Calculated properties

RbCrF6 (R-3), -2.4% biaxial strain in the (0001) plane by HSEsol => net magnetization 0.12 μ_B/atom
Sc2GeSe (P6_3/mmc) by AM05 (remark: doubtful: it includes the strain energy of another functional's geometry) => heat of formation -1.24 eV per atom
CsScSe2 (R-3m) by vdW-DF-C09 => heat of formation -1.81 eV per atom
FePt4Ni4 (I4/mmm) by PBEsol+DMFT => largest paramagnetic-state d-shell local moment at long times 2.743 Bohr magnetons, largest equal-time local magnetic moment of any d shell 2.927 Bohr magnetons
TaHfInC (P-6m2) by PET-MAD-S 1.6 (machine-learned potential) => modulus of rigidity (Hill average) 79.69 GPa, Hill-averaged Young's modulus 197.2 GPa, elastic tensor component C11 230.6 GPa, elastic tensor component C12 68.90 GPa, elastic tensor component C13 78.40 GPa, elastic tensor component C33 213.4 GPa
Pt3Cu (P4/mmm) by MGGAC => density of states N(E) averaged over approximately E_F ± 0.2 eV 1.241 states/eV per atom, average Fermi velocity 3.675 10⁵ m/s
Cd7Sn3 (C2/m) by HSE06 => heat of formation 0.07 eV per atom
Ca3Zn3BiAs2H3 (R3) by PBEsol => average electron effective mass 0.27 m₀
ZnHgC4N4Se3S (P1) by MACE-MPA-0 (machine-learned potential) (remark: doubtful: it relaxed to a cell whose proportions differ from the given one's by over 8%) => heat of formation 0.10 eV per atom
Co3Cu (P4/mmm) by PBEsol => lowest zone-center optical phonon frequency (negative if imaginary) 147.4 cm^-1
NaTlS (P3m1) by PBEsol => hole conductivity effective mass (directional harmonic mean) 0.770 m₀, modulus of rigidity (Hill average) 7.96 GPa, Hill-averaged Young's modulus 20.72 GPa, elastic tensor component C11 33.18 GPa, elastic tensor component C12 11.50 GPa
In2Ga3N5 (I-4m2) by HSE06 => calculated electronic band gap 1.57 eV [experiment: In2Ga3N5 (alloy, P63mc): band gap 2.05 eV (film, optical transmission)]
Bi2TeO6 (Ccce) by r2SCAN+D4 => lowest zone-center optical phonon frequency (negative if imaginary) -62.99 cm^-1, orientationally averaged electronic relative permittivity ε_r,∞ 5.463, directionally averaged long-wavelength refractive index 2.337
Nb2CoAl8 (P4/mmm) by MACE-MPA-0 (machine-learned potential) => modulus of rigidity (Hill average) 67.24 GPa, Hill-averaged Young's modulus 173.3 GPa, elastic tensor component C11 202.3 GPa, elastic tensor component C12 90.37 GPa, elastic tensor component C13 105.8 GPa, elastic tensor component C33 228.1 GPa
Ti4SnC2Se (P-6m2), on the lattice of Zr4SnC2Se by PBEsol => phonon-limited basal-plane resistivity at 300 K 34.32 micro-ohm cm, electron-phonon coupling parameter 0.311, average distance an electron travels between collisions at 300 K 4.815 nm
Na3TeF (Pm-3m), -2.4% biaxial strain in the (001) plane, other dimensions held by WC => calculated electronic band gap 2.34 eV
ZrAuGe2 (P4/nmm) by rev-vdW-DF2 => density of states N(E) averaged over approximately E_F ± 0.2 eV 0.454 states/eV per atom
Ba4Sn2SeS7 (P1) by HSE06 => heat of formation -1.59 eV per atom
LaPtAuIn (R3m) by r2SCAN+SOC => mean atomic volume 23.2 Å^3/atom
CuBS2 (I-42d) by HSE06 => calculated electronic band gap 2.79 eV [experiment: band gap 3.61 eV (powder, UV-Vis diffuse reflectance)]
Hf3ZrV2N6 (P-6m2) by PBEsol => density of states N(E) averaged over approximately E_F ± 0.4 eV 0.496 states/eV per atom, modulus of rigidity (Hill average) 144.4 GPa, Hill-averaged Young's modulus 370.2 GPa, elastic tensor component C11 501.2 GPa, elastic tensor component C12 162.4 GPa, elastic tensor component C13 163.4 GPa
AgBiF4 (P4/mmm) by PBEsol => heat of formation -1.92 eV per atom
RbAgSe (P63/mmc) by GAM (remark: without LO-TO splitting) => highest phonon wavenumber at q = 0 (without LO–TO splitting) 110 cm^-1
MoCu (Pmma), on the lattice of MoPt by LDA (VWN) => density of states N(E) averaged over approximately E_F ± 0.2 eV 0.817 states/eV per atom, average Fermi velocity 3.709 10⁵ m/s